| crystal | space group | system | theory | remark | highest optical phonon frequency at Γ [cm-1] | experiment |
|---|---|---|---|---|---|---|
| NbPd3Ge2 | P63/mmc | - | MACE-MPA-0 (machine-learned potential) | without LO-TO splitting | 217 | - |
| In<sub>4</sub>BP<sub>4</sub>Sb | #44 | - | MACE-MPA-0 (machine-learned potential) | without LO-TO splitting | 412 | - |
| Pt2Cu2Ga | R-3m | - | PBEsol | without LO-TO splitting | 245 | - |
| Al<sub>2</sub>V<sub>3</sub>Mo<sub>2</sub> | #166 | - | MACE-MPA-0 (machine-learned potential) | without LO-TO splitting | 346 | - |
| Cu<sub>2</sub>NF | #141 | - | SevenNet-l3i5 (machine-learned potential) | without LO-TO splitting | 403 | - |
| Pd<sub>8</sub>Al | #139 | - | EAM (force field) | without LO-TO splitting | 273 | - |
| Hf<sub>2</sub>Mn<sub>2</sub>N | #65 | - | PBEsol | without LO-TO splitting | 664 | - |
| BaCu<sub>2</sub>S<sub>2</sub> | #139 | - | MACE-MPA-0 (machine-learned potential) | without LO-TO splitting | 256 | - |
| Ta<sub>2</sub>PdNiSi<sub>4</sub> | #6 | - | PET-OMat-S (machine-learned potential) | without LO-TO splitting | 408 | - |
| Ag<sub>2</sub>UO<sub>4</sub> | #65 | - | r2SCAN+D3(BJ) | without LO-TO splitting | 621 | - |
| Sr<sub>2</sub>SnIrO<sub>6</sub> | #12 | - | MACE-MPA-0 (machine-learned potential) | without LO-TO splitting | 653 | - |
| Ba<sub>3</sub>Mg<sub>2</sub>Cu<sub>2</sub>As<sub>4</sub> | #164 | - | SevenNet-l3i5+D3(BJ) (machine-learned potential) | without LO-TO splitting | 231 | - |
| Mo<sub>5</sub>Ni<sub>6</sub>Al | #71 | - | MACE-MPA-0 (machine-learned potential) | without LO-TO splitting | 275 | - |
| Fe2Co3Zn | P-3m1 | - | MACE-MPA-0 (machine-learned potential) | without LO-TO splitting | 254 | - |
| carbon dioxide-III | #64 | - | rVV10 | without LO-TO splitting | 2294 | CO2 (alpha-CO2 (cubic), Pa-3): highest zone-centre phonon = 2344 cm⁻¹ (film, 65 K, infrared transmission spectroscopy) |
| Ba<sub>3</sub>Ga<sub>4</sub>Pb<sub>2</sub> | #12 | - | SevenNet-l3i5 (machine-learned potential) | without LO-TO splitting | 156 | - |
| C<sub>6</sub>H<sub>16</sub>Al<sub>2</sub>Cl<sub>4</sub>N<sub>2</sub> | #2 | - | PET-OMAD-S+D3(BJ) (machine-learned potential) | without LO-TO splitting | 3045 | - |
| InGeS<sub>3</sub> | #12 | - | PET-OMat-S+D3(BJ) (machine-learned potential) | without LO-TO splitting | 417 | - |
| GaAl3BN5 | Cm | - | PET-OMat-S (machine-learned potential) | without LO-TO splitting | 889 | - |
| Mn2CoGa | P4/mmm | - | PBEsol | without LO-TO splitting | 308 | - |
| BaCd<sub>2</sub>P<sub>2</sub> | #164 | +1.5% biaxial strain in the (11-20) plane | r2SCAN | without LO-TO splitting | 251 | unstrained BaCd2P2 (P-3m1): highest zone-centre phonon = 262 cm⁻¹ (powder, Raman) |
| SrPd<sub>6</sub>Bi | #65 | - | SevenNet-l3i5 (machine-learned potential) | without LO-TO splitting | 162 | - |
| VCu<sub>3</sub> | #225 | - | PET-OMat-S (machine-learned potential) | without LO-TO splitting | 256 | - |
| C4H10N2O4 | P212121 | at 8 GPa | PET-MAD-S 1.6+D3(BJ) (machine-learned potential) | without LO-TO splitting | 3661 | - |